First-principles data

formula  symmetry  case  experiment  theory  remark  result
GaCaGeH  P3m1, no. 156  (11-20) slab, 6.2 Å film  -  PBE  -  E_vac − E_CBM 3.67 eV
hexagonal gallium(III) phosphide  -  (10-10) slab, 6.7 Å film  GaP (P63mc): band gap = 2.19 eV (nanostructure, film, 10 K, photoluminescence excitation)  HSE06@PBE  -  calculated band-gap energy 2.30 eV
ordered Hf0.25Zr0.75Si  Pm, no. 6  -  -  LDA  -  average volume per atom 16.9 Å^3/atom
1T-hafnium diselenide  -  nanosheet, 2 layers  -  rVV10  -  E_vac − E_CBM 5.09 eV
Heusler FeCo2In  Fm-3m  (110) surface, 8.3 Å film  -  PBEsol  -  WF 4.65 eV
Sc2O3  -  (0001) film, about 7 Å thick, with S for the outermost O  -  PBEsol  -  DOS within ~0.2 eV of EF 0.221 states/eV per atom
2H-molybdenum(IV) sulfide  -  neutral S vacancy, under +1.5% of biaxial strain in the (0001) plane, 24-atom cell  -  PBE+D3(BJ)  -  avg. 1NN radial relaxation around the defect (+ outward, − inward) -0.022 Å; maximum host-atom displacement Δr_max 0.039 Å
ordered In0.75Ga0.25N  R3m, no. 160  (11-20) slab, 6.9 Å film  -  PBEsol  -  calculated minimum vertical band gap 0.790 eV
2H-molybdenum diselenide  -  -  band gap = 1.11 eV  HSE06@PBE  -  calculated widest DOS gap near the Fermi level EF 1.266 eV; calculated E_gap (HOMO-LUMO) 1.266 eV
ordered Hf0.5Ti0.5O2  P-42_1m, no. 113  -  HfTiO4 (orthorhombic alpha-PbO2 type, disordered, Pbcn): formation enthalpy = -2034 kJ/mol, or -3.513 eV/atom (powder, 298 K, oxide-melt solution calorimetry with tabulated oxide enthalpies)  MACE-MPA-0 (machine-learned potential)  -  enthalpy of formation -3.42 eV atom⁻¹
dicobalt phosphide (Co2P)  I4/mmm, no. 139  neutral P vacancy, under +1.5% of biaxial strain in the (001) plane, 24-atom cell  -  LDA  doubtful  DOS within ~0.4 eV of EF 1.079 states/eV per atom; DOS spin polarization near EF -21.45 %
Ti2PBr  P-6m2, no. 187  (11-20) slab, 10.1 Å film  -  vdW-DF2  -  WF 3.59 eV